Ca3BrCl5 (Amm2)
functional: PBEsol
K0: 34 GPa

Zn2Sn2SbP3 (C2)
functional: r²SCAN
effective mass of electrons: 0.07 m0

BeCuAgGeS4 (I-4)
functional: r²SCAN
ΔEf: -0.54 eV per atom

MgMn2Se2Te (Imm2), with the lattice vectors of MgZn2Se2Te
functional: vdW-DF-C09
total magnetic moment per atom: 1.67 μB/atom

AgAu (P4/nmm)
functional: LAK
remark: doubtful
mean Fermi speed: 11.49 10⁵ m/s

HP3-silicon disulfide
functional: r²SCAN
polycrystalline shear modulus in the Voigt-Reuss-Hill approximation: 22.09 GPa
VRH Young's modulus: 53.32 GPa
single-crystal elastic constant C11: 59.62 GPa
single-crystal elastic constant C12: -2.38 GPa
single-crystal elastic constant C13: 29.51 GPa
single-crystal elastic constant C33: 55.69 GPa

Sr2ScLaIr (P4/mmm)
functional: HSE06
mean atomic volume: 38.1 Å³/atom

L12 NbRh3, under biaxial strain of -1% in the (111) plane
functional: r²SCAN
lowest zone-center optical phonon frequency (negative if imaginary): 145.5 cm-1

NaMoTl2F6 (Fm-3m), -1% biaxial strain in the (111) plane
functional: r²SCAN
total magnetic moment per atom: 0.30 μB/atom

KSr2O6I (R-3)
functional: r²SCAN
theoretical minimum direct band gap: 3.935 eV

A15 V3Ir, under uniaxial strain of +3% in the [001] direction
functional: PBEsol+DMFT
theoretical bandgap: 0.00 eV
experiment: unstrained V3Ir (A15, Pm-3n): band gap = 0 eV (a metal, no gap)

La3AuGa2 (P4/mmm)
functional: PET-OMat-S (machine-learned potential)
K0: 54 GPa

BaAl2ZrO6 (P-3m1)
functional: PBEsol
K0: 148 GPa

Al2SnSe (I-42d), under biaxial strain of +3% in the (110) plane
functional: GW (G0W0@HSE06)
theoretical bandgap: 1.45 eV

Ca2BiSb2 (Immm), under biaxial strain of +2.4% in the (100) plane
functional: rev-vdW-DF2
lowest zone-center optical phonon frequency (negative if imaginary): 46.29 cm-1

Au7Si (Fm-3m)
functional: PBEsol
mean atomic volume: 16.8 Å³/atom

scheelite-type zirconium orthosilicate, under biaxial strain of +0.8% in the (001) plane
functional: HSE06
out-of-plane strain ε⊥ for the (001) orientation: -0.727 %

Cs2ThPbS4 (P2/m)
functional: DD-r²SCANH
theoretical bandgap: 3.10 eV

In3GaN3Sb (R3m)
functional: r²SCAN
ΔEf: 0.02 eV per atom

ScRhAu2 (I4/mmm)
functional: PBEsol
mean atomic volume: 16.3 Å³/atom

AlB4N3P2 (Imm2)
functional: PET-MAD-S 1.6 (machine-learned potential)
ΔEf: -0.35 eV per atom

MgPb2S2Se (I4/mmm), pressure: 2 GPa
functional: r²SCAN50
theoretical bandgap: 3.48 eV

CaPdPtGa2 (I-4m2), with the lattice vectors of CaPdCuGa2
functional: HSE06
theoretical bandgap: 0.00 eV

VCoSi (F-43m)
functional: PET-OMat-S (machine-learned potential)
remark: without LO-TO splitting
highest optical phonon frequency at Γ: 356 cm-1

TiNb2Ga (P42/mmc)
functional: MACE-MPA-0 (machine-learned potential)
remark: without LO-TO splitting
highest optical phonon frequency at Γ: 272 cm-1

AsTe3 (P4/mmm)
functional: HSE06
theoretical bandgap: 0.00 eV

Al7NP6 (I-4m2)
functional: HSE06
volumetric mass density: 2.473 g/cc
nearest-neighbor distance averaged over all atoms: 2.282 Å
a: 3.774 Å
c-axis length: 36.66 Å
mean distance between the aluminum site and the 4 closest atoms: 2.304 Å

stishovite (silicon dioxide) (P42/mnm), under uniaxial strain of -2% in the [100] direction
functional: PBEsol+D3
theoretical bandgap: 5.66 eV
experiment: unstrained SiO2 (P42/mnm): optical gap = 8.75 eV (single crystal, 290 K, optical absorption threshold)

Ta3Mo2 (R-3m)
functional: PBEsol
mean atomic volume: 16.6 Å³/atom

BaMoO4 (I41/amd)
functional: PBEsol
extraordinary minus ordinary refractive index: 0.133

LaIrGe (P-6m2)
functional: optPBE-vdW
density of states N(E) averaged over approximately EF ± 0.2 eV: 1.002 states/eV per atom
mean Fermi speed: 3.027 10⁵ m/s

SrSnS3 (R-3c), with the lattice vectors of BaSnS3
functional: PBEsol
lowest zone-center optical phonon frequency (negative if imaginary): -82.16 cm-1